Simulation summary

Task: estimate the PET-MAD-S 1.6+D3(BJ) (machine-learned potential) result for 3R-GaSe (ε_[112̄0] = -0.8%, uniaxial).
Answer: volume 24.3 Å³/atom
In the lab, unstrained GaSe (P63/mmc) shows a volume of 24.24 Å³/atom (diffraction).

Q: What does MACE-MPA-0 (machine-learned potential) give for MgW₄AlC₂ (P6̄m2)?
A: The lowest optical phonon at the zone centre (negative if imaginary) is 45.38 cm⁻¹.

Task: estimate the HSE06 result for Cd4Bi2O (I4/mmm).
Answer: density of states within about 0.2 eV of the Fermi level 0.205 states/eV per atom

Task: estimate the r²SCAN result for Zn₄OTe₃ (P4̄3m).
Answer: formation energy -0.62 eV/atom

Task: estimate the PBEsol result for LiAu₂ZnAl (P3m1) (lattice fixed to that of MgAu₂ZnAl).
Answer: resistivity from phonons at 300 K (in the basal plane) 14.87 μΩ cm, resistivity from phonons at 300 K (along c) 9.680 μΩ cm, electron-phonon coupling constant λ 0.563 and electrons' mean free path at 300 K 8.686 nm

Task: estimate the r2SCAN+D3(BJ) result for NbSn3S8 (P-3m1) (at 2 GPa).
Answer: lattice constant a 7.257 Å, lattice constant c 5.617 Å, density 4.573 g/cm³, mean distance to the nearest neighbour 2.511 Å, shortest distance from S to its first shell of neighbours 2.480 Å and longest distance from S to its first shell of neighbours 2.569 Å

Q: What does HISS+SOC give for SnTe (Pnma) (-3% biaxial strain in the (100) plane)?
A: The computed band gap is 0.00 eV.
As measured, unstrained SnTe (Fm-3m) has a band gap of 0.18 eV.

Q: What does LDA give for CaRuCuSi₂ (I4̄m2)?
A: The density of states within about 0.2 eV of the Fermi level is 0.539 states/eV per atom.

Task: estimate the GFN1-xTB (tight binding) result for Ga₄N₃As (Pmm2).
Answer: volume 15.2 Å³/atom

Q: What does r²SCAN give for InAlBP₃ (Cm) (remark: doubtful: the result may have an error that comes from the set-up or the analysis)?
A: The mean distance from the P site to its first shell of neighbours is 2.191 Å.

Task: estimate the OFR2 result for ordered Cd₀.₂Zn₀.₈Se₀.₂Te₀.₈ (R3m).
Answer: computed smallest direct gap 0.582 eV

Q: What does PBEsol give for WTaGeSi₃ (Cm)?
A: The volume is 14.2 Å³/atom.

Task: estimate the r²SCAN result for ordered Na₀.₅Li₀.₅S (P6̄m2) (remark: doubtful).
Answer: formation energy -0.95 eV/atom

Task: estimate the HSE06 result for BaSrAsI (R3m).
Answer: lattice constant a 4.725 Å, lattice constant c 24.33 Å, density 4.519 g/cm³, mean distance to the nearest neighbour 3.265 Å, shortest distance from I to its first shell of neighbours 3.585 Å and longest distance from I to its first shell of neighbours 3.729 Å

Task: estimate the DD-RSH-CAM+SOC result for KLaS₂ (R3̄m) (ε_[11̄00] = -1.5%, uniaxial).
Answer: computed band gap 4.12 eV
Experiment gives KLaS2 (R-3m) a band gap of 3.82 eV (doped, band edge in photoluminescence excitation).

Task: estimate the r²SCAN result for Ag₂HSeI (P2₁/m).
Answer: density 5.601 g/cm³, mean distance to the nearest neighbour 2.221 Å, lattice constant a 7.369 Å, lattice constant b 4.602 Å, lattice constant c 7.429 Å and β of the conventional cell 95.96 °